La2InAl (P4/mmm, no. 123) / r²SCAN+D3(BJ) / formation energy per atom -0.51 eV per atom
GaAl3As3Sb (R3m, no. 160) / r²SCAN-L / formation energy per atom -0.45 eV per atom
BaSr3Cl4I4 (I4mm) / LDA / formation energy per atom -2.36 eV per atom
Ba3CdSn2O8 (Pm, no. 6) / r²SCAN / formation energy per atom -2.22 eV per atom
MgCd2HgS2Se2 (Pm, no. 6) / PBEsol / formation energy per atom -0.67 eV per atom
potassium tantalate (Cmmm, no. 65) / SevenNet-0+D3(BJ) (machine-learned potential) / formation energy per atom -2.74 eV per atom; vs observed: KTaO3 (perovskite, Pm-3m): formation enthalpy = -2.919 eV/atom (powder, calorimetry)
Sc4YAl3N8 (R3m) / LDA (remark: doubtful: it includes the strain energy of another functional's geometry) / formation energy per atom -1.91 eV per atom
Mg2In2O5 (R3m, no. 160) / MACE-MPA-0 (machine-learned potential) / formation energy per atom -2.13 eV per atom